Computed values

Crystal; Symmetry; observed; Theory; Remark; Result
GaNd₃O₆; Cmc2₁, No. 36; -; r2SCAN meta-GGA; -; "highest phonon frequency 661 cm-1; highest longitudinal phonon frequency at gamma 658 cm-1; mean phonon frequency 310 cm-1; Debye temperature of the mean phonon frequency 594 K; widest phonon gap 36 cm-1; zero point energy 57.6 meV/atom"
FeCoCuF₆; P4₂nm, No. 102; -; r2SCAN+U; -; "highest phonon frequency 524 cm-1; highest longitudinal phonon frequency at gamma 510 cm-1; mean phonon frequency 255 cm-1; Debye temperature of the mean phonon frequency 490 K; widest phonon gap 0 cm-1; zero point energy 47.5 meV/atom"
Al₄Zr₂C₅; R3̄m, No. 166; -; r2SCAN meta-GGA; -; "highest phonon frequency 813 cm-1; mean phonon frequency 434 cm-1; Debye temperature of the mean phonon frequency 833 K; widest phonon gap 17 cm-1; zero point energy 80.7 meV/atom; isochoric specific heat at 298 K 0.543 J/(g K)"
GaNa₃S₃; P2₁/c, No. 14; -; r2SCAN meta-GGA; -; "highest phonon frequency 410 cm-1; highest longitudinal phonon frequency at gamma 410 cm-1; mean phonon frequency 178 cm-1; Debye temperature of the mean phonon frequency 341 K; widest phonon gap 25 cm-1; zero point energy 33.1 meV/atom"
Al₂MgTe₂Se₂; P1, No. 1; -; r2SCAN+rVV10; -; "highest phonon frequency 380 cm-1; highest longitudinal phonon frequency at gamma 379 cm-1; mean phonon frequency 188 cm-1; Debye temperature of the mean phonon frequency 360 K; widest phonon gap 59 cm-1; zero point energy 34.9 meV/atom"
Li4Be3(PO4)3Br; P-43n; -; r2SCAN meta-GGA; -; "highest phonon frequency 1163 cm-1; mean phonon frequency 532 cm-1; Debye temperature of the mean phonon frequency 1020 K; widest phonon gap 172 cm-1; zero point energy 98.9 meV/atom; isochoric specific heat at 298 K 0.835 J/(g K)"
HgAgSI; Pmma, No. 51; -; r2SCAN+rVV10; -; "highest phonon frequency 344 cm-1; highest longitudinal phonon frequency at gamma 344 cm-1; mean phonon frequency 117 cm-1; Debye temperature of the mean phonon frequency 224 K; widest phonon gap 97 cm-1; zero point energy 21.7 meV/atom"
CsVOF3; Pbam; -; r2SCAN+U; -; "highest phonon frequency 1041 cm-1; highest longitudinal phonon frequency at gamma 1041 cm-1; mean phonon frequency 280 cm-1; Debye temperature of the mean phonon frequency 537 K; widest phonon gap 382 cm-1; zero point energy 52.0 meV/atom"
BaSrCaSeO6; F-43m; -; r2SCAN meta-GGA; -; "highest phonon frequency 745 cm-1; mean phonon frequency 331 cm-1; Debye temperature of the mean phonon frequency 634 K; widest phonon gap 104 cm-1; zero point energy 61.5 meV/atom; isochoric specific heat at 298 K 0.444 J/(g K)"
Sc₂ZnGeO₆; R3, No. 146; -; r2SCAN meta-GGA; -; "highest phonon frequency 725 cm-1; highest longitudinal phonon frequency at gamma 725 cm-1; mean phonon frequency 371 cm-1; Debye temperature of the mean phonon frequency 712 K; widest phonon gap 12 cm-1; zero point energy 69.1 meV/atom"
SnCuHf; P6₃mc, No. 186; -; r2SCAN meta-GGA; -; "highest phonon frequency 220 cm-1; mean phonon frequency 131 cm-1; Debye temperature of the mean phonon frequency 252 K; widest phonon gap 8 cm-1; zero point energy 24.4 meV/atom; isochoric specific heat at 298 K 0.200 J/(g K)"
FeTlBr₃; Pnma, No. 62; -; r2SCAN+U+rVV10; -; "highest phonon frequency 229 cm-1; highest longitudinal phonon frequency at gamma 229 cm-1; mean phonon frequency 99 cm-1; Debye temperature of the mean phonon frequency 191 K; widest phonon gap 16 cm-1; zero point energy 18.5 meV/atom"
Sr2Zn2O2TeSe; P3m1; -; r2SCAN meta-GGA; -; "highest phonon frequency 594 cm-1; highest longitudinal phonon frequency at gamma 594 cm-1; mean phonon frequency 193 cm-1; Debye temperature of the mean phonon frequency 369 K; widest phonon gap 139 cm-1; zero point energy 35.8 meV/atom"
In₂Nd₂BaO₇; P4₂/mnm, No. 136; -; r2SCAN meta-GGA; -; "highest phonon frequency 681 cm-1; mean phonon frequency 275 cm-1; Debye temperature of the mean phonon frequency 527 K; widest phonon gap 0 cm-1; zero point energy 51.1 meV/atom; isochoric specific heat at 298 K 0.328 J/(g K)"
Tm₃NdS₆; P2₁/m, No. 11; -; r2SCAN meta-GGA; -; "highest phonon frequency 355 cm-1; highest longitudinal phonon frequency at gamma 355 cm-1; mean phonon frequency 187 cm-1; Debye temperature of the mean phonon frequency 358 K; widest phonon gap 10 cm-1; zero point energy 34.7 meV/atom"
tetragonal Na3SbS4; P-421c; -; r2SCAN meta-GGA; -; "highest phonon frequency 402 cm-1; highest longitudinal phonon frequency at gamma 402 cm-1; mean phonon frequency 169 cm-1; Debye temperature of the mean phonon frequency 324 K; widest phonon gap 124 cm-1; zero point energy 31.4 meV/atom"
Sn₅Rh₃La₂; Ibam, No. 72; -; r2SCAN meta-GGA; -; "highest phonon frequency 227 cm-1; mean phonon frequency 125 cm-1; Debye temperature of the mean phonon frequency 239 K; widest phonon gap 17 cm-1; zero point energy 23.2 meV/atom; isochoric specific heat at 298 K 0.204 J/(g K)"
SnNd₂S₅; Pbam, No. 55; -; r2SCAN meta-GGA; may be too low, without LO-TO splitting; highest phonon frequency 343 cm-1
MoSi2-type CuZr₂; -; -; r2SCAN meta-GGA; -; "highest phonon frequency 214 cm-1; mean phonon frequency 135 cm-1; Debye temperature of the mean phonon frequency 259 K; widest phonon gap 0 cm-1; zero point energy 25.1 meV/atom; isochoric specific heat at 298 K 0.292 J/(g K)"
LiNiPO4; Cmcm; LiNiPO4 (Pnma): Debye temperature 645 K (single crystal, from elastic constants); r2SCAN+U; -; "highest phonon frequency 1179 cm-1; highest longitudinal phonon frequency at gamma 1179 cm-1; mean phonon frequency 477 cm-1; Debye temperature of the mean phonon frequency 914 K; widest phonon gap 244 cm-1; zero point energy 88.6 meV/atom"
FeCH₃PO₃·H₂O; P2₁, No. 4; -; r2SCAN+rVV10; -; "highest phonon frequency 3673 cm-1; highest longitudinal phonon frequency at gamma 3673 cm-1; mean phonon frequency 955 cm-1; Debye temperature of the mean phonon frequency 1833 K; widest phonon gap 1439 cm-1; zero point energy 177.7 meV/atom"
Pt₄TiHf₂Sb₄; I4̄2m, No. 121; -; r2SCAN meta-GGA; -; "highest phonon frequency 262 cm-1; highest longitudinal phonon frequency at gamma 261 cm-1; mean phonon frequency 143 cm-1; Debye temperature of the mean phonon frequency 275 K; widest phonon gap 48 cm-1; zero point energy 26.6 meV/atom"
ZrSe₂; R3̄m, No. 166; -; r2SCAN+rVV10; -; "highest phonon frequency 264 cm-1; highest longitudinal phonon frequency at gamma 263 cm-1; mean phonon frequency 147 cm-1; Debye temperature of the mean phonon frequency 283 K; widest phonon gap 0 cm-1; zero point energy 27.4 meV/atom"
Ga₈Ag₃Er₃; Immm, No. 71; -; r2SCAN meta-GGA; -; "highest phonon frequency 253 cm-1; mean phonon frequency 128 cm-1; Debye temperature of the mean phonon frequency 246 K; widest phonon gap 25 cm-1; zero point energy 23.8 meV/atom; isochoric specific heat at 298 K 0.243 J/(g K)"
Ag2MnSnS4; Pmn21; -; r2SCAN meta-GGA; -; "highest phonon frequency 359 cm-1; highest longitudinal phonon frequency at gamma 359 cm-1; mean phonon frequency 175 cm-1; Debye temperature of the mean phonon frequency 335 K; widest phonon gap 28 cm-1; zero point energy 32.5 meV/atom"
Ga₂MnSe₂S₂; P1, No. 1; -; r2SCAN meta-GGA; -; "highest phonon frequency 367 cm-1; highest longitudinal phonon frequency at gamma 367 cm-1; mean phonon frequency 189 cm-1; Debye temperature of the mean phonon frequency 363 K; widest phonon gap 32 cm-1; zero point energy 35.2 meV/atom"
BaCoOS; Cmcm; -; r2SCAN meta-GGA; -; "highest phonon frequency 642 cm-1; highest longitudinal phonon frequency at gamma 642 cm-1; mean phonon frequency 209 cm-1; Debye temperature of the mean phonon frequency 401 K; widest phonon gap 112 cm-1; zero point energy 38.9 meV/atom"
ThCr2Si2-type Co₂SrSi₂; -; -; r2SCAN meta-GGA; -; "highest phonon frequency 401 cm-1; mean phonon frequency 247 cm-1; Debye temperature of the mean phonon frequency 473 K; widest phonon gap 71 cm-1; zero point energy 45.9 meV/atom; isochoric specific heat at 298 K 0.417 J/(g K)"
ScF3; R-3c; -; r2SCAN meta-GGA; -; "highest phonon frequency 671 cm-1; highest longitudinal phonon frequency at gamma 671 cm-1; mean phonon frequency 278 cm-1; Debye temperature of the mean phonon frequency 534 K; widest phonon gap 110 cm-1; zero point energy 51.8 meV/atom"
γ-Zn₃P₂O₈; -; -; r2SCAN meta-GGA; -; "highest phonon frequency 1167 cm-1; highest longitudinal phonon frequency at gamma 1166 cm-1; mean phonon frequency 454 cm-1; Debye temperature of the mean phonon frequency 871 K; widest phonon gap 299 cm-1; zero point energy 84.4 meV/atom"
GaCuCl₄; P4̄2c, No. 112; -; r2SCAN meta-GGA; -; "highest phonon frequency 384 cm-1; mean phonon frequency 168 cm-1; Debye temperature of the mean phonon frequency 322 K; widest phonon gap 97 cm-1; zero point energy 31.2 meV/atom; isochoric specific heat at 298 K 0.505 J/(g K)"
BeGeAsP; I2₁2₁2₁, No. 24; -; r2SCAN meta-GGA; -; "highest phonon frequency 581 cm-1; highest longitudinal phonon frequency at gamma 581 cm-1; mean phonon frequency 300 cm-1; Debye temperature of the mean phonon frequency 575 K; widest phonon gap 114 cm-1; zero point energy 55.7 meV/atom"